Calculated properties

At the BEEF-vdW level, VSe2 (R3m) shows a largest local magnetic moment (spin contribution) of 1.030 μ_B. According to r2SCAN, PbRuTeO6 (P312) has a largest local magnetic moment (spin contribution) of 1.272 μ_B. At the PBEsol+U level, brannerite-type MnV2O6 (C2/m) shows a largest local magnetic moment (spin contribution) of 4.494 μ_B. According to rSCAN, BaBr₆CsKMn (P3m1, trigonal) has a largest local magnetic moment (spin contribution) of 4.550 μ_B. According to HSE06, Ti2CoIn (F-43m) (remark: doubtful) has a largest local magnetic moment (spin contribution) of 1.654 μ_B. According to PBEsol+U, nickel germanate (Fd3̄m, cubic) has a largest local magnetic moment (spin contribution) of 1.784 μ_B. In the lab, Ni2GeO4 (Fd-3m) shows an ordered moment of 2.2 μB (spinel, for Ni, neutron diffraction). At the r2SCAN+rVV10 level, CoPt3O6 (Cmmm) (at 4 GPa) (remark: not the ground state) shows a largest local magnetic moment (spin contribution) of 2.655 μ_B. According to HSE06, CaMn₂P₂ (P2₁/m, monoclinic) (remark: doubtful: it relaxed to a cell whose proportions differ from the given one's by over 8%) has a largest local magnetic moment (spin contribution) of 4.548 μ_B. In experiments on CaMn2P2 (P-3m1), the ordered moment is 4.2 μB (for Mn, give or take 0.5, at a low temperature, by neutron diffraction, on a single crystal). According to HISS, Cl₃Cu (C2/m, monoclinic) (ε_[001] = -2.4%, uniaxial) has a largest local magnetic moment (spin contribution) of 0.826 μ_B. According to HISS, F₆MoZn (R3̄, rhombohedral) has a largest local magnetic moment (spin contribution) of 1.308 μ_B. According to r2SCAN, NaRuF6 (R-3) has a largest local magnetic moment (spin contribution) of 1.841 μ_B. According to LDA, CaF₁₀SrTi₂ (C2, monoclinic) has a largest local magnetic moment (spin contribution) of 0.800 μ_B. According to r2SCAN+SOC, oxygen (P4₂/mnm, tetragonal) (pressurized to 1.5 GPa) has a largest local magnetic moment (spin contribution) of 0.830 μ_B and a maximum absolute local orbital moment of 0.001 μ_B. At the HSE06 level, Cl₆LiOs (P1̄, triclinic) shows a largest local magnetic moment (spin contribution) of 2.102 μ_B. At the r2SCAN level, Ba₄CuO₆Zn (C2/m, monoclinic) shows a largest local magnetic moment (spin contribution) of 0.565 μ_B. According to r2SCAN+D3(BJ), VWSe3Te (P3m1) has a largest local magnetic moment (spin contribution) of 1.055 μ_B. At the HSE06 level, CoCsS₂ (Immm, orthorhombic) (-3.6% [001] uniaxial strain, lateral dimensions fixed) shows a largest local magnetic moment (spin contribution) of 2.746 μ_B, a strain energy of 2.837 meV/atom and an axial stress under uniaxial loading (tensile positive) of -0.865 GPa. At the N12-SX level, F₆InPV (P3, trigonal) shows a largest local magnetic moment (spin contribution) of 2.673 μ_B. According to PBEsol+SOC, NiO2F2 (P-1) (on the lattice of PdO2F2) has a largest local magnetic moment (spin contribution) of 0.000 μ_B. According to vdW-DF2, ZrVBr6 (P-31m) has a largest local magnetic moment (spin contribution) of 2.421 μ_B. According to LDA, Cl₆Na₂Ru (R3̄, rhombohedral) has a largest local magnetic moment (spin contribution) of 1.367 μ_B. According to HSE06, MnS₄SnTl₂ (I4̄2m, tetragonal) has a largest local magnetic moment (spin contribution) of 4.470 μ_B. According to PBEsol+SOC, EuHO (R3̄m, rhombohedral) ((0001) biaxial strain, ε = -4.5%) has a largest local magnetic moment (spin contribution) of 6.005 μ_B and a maximum absolute local orbital moment of 0.814 μ_B. According to BLYP, CoO₂Se₂Sr₂Zn (P3m1, trigonal) (ε_[112̄0] = -0.5%, uniaxial) (remark: not the ground state) has a largest local magnetic moment (spin contribution) of 2.431 μ_B. According to TM, Br₃IO₂V₂ (P1, triclinic) has a largest local magnetic moment (spin contribution) of 1.027 μ_B. According to r2SCAN+rVV10, Ag₃Ni₂ (R3̄m, rhombohedral) (remark: doubtful) has a largest local magnetic moment (spin contribution) of 0.576 μ_B. According to HSE03, dysprosium vanadate (I4₁/amd, tetragonal) has a largest local magnetic moment (spin contribution) of 4.912 μ_B. In the lab, it shows an ordered moment of 9 μB (for Dy, 1.85 K). At the LDA level, CrF₆Y (Fm3̄m, cubic) (with the lattice vectors of YTiF₆) shows a largest local magnetic moment (spin contribution) of 2.777 μ_B. At the HSE06 level, gadolinium vanadate (P4/nbm, tetragonal) shows a largest local magnetic moment (spin contribution) of 6.959 μ_B. According to r2SCAN+rVV10, ilmenite-type MnNiO3 (R-3) (-3% biaxial strain in the (0001) plane) has a largest local magnetic moment (spin contribution) of 2.477 μ_B. Measurements on unstrained MnNiO3 (R-3) find an ordered moment of 2.2 μB (for Mn, neutron diffraction). According to PBEsol, S₂Te₂TiW (P6̄m2, hexagonal) has a largest local magnetic moment (spin contribution) of 0.214 μ_B. According to HISS, AgCeGe (P6₃mc, hexagonal) has a largest local magnetic moment (spin contribution) of 0.999 μ_B. In experiments on it, the ordered moment is 1.6 μB (for Ce, neutron powder diffraction).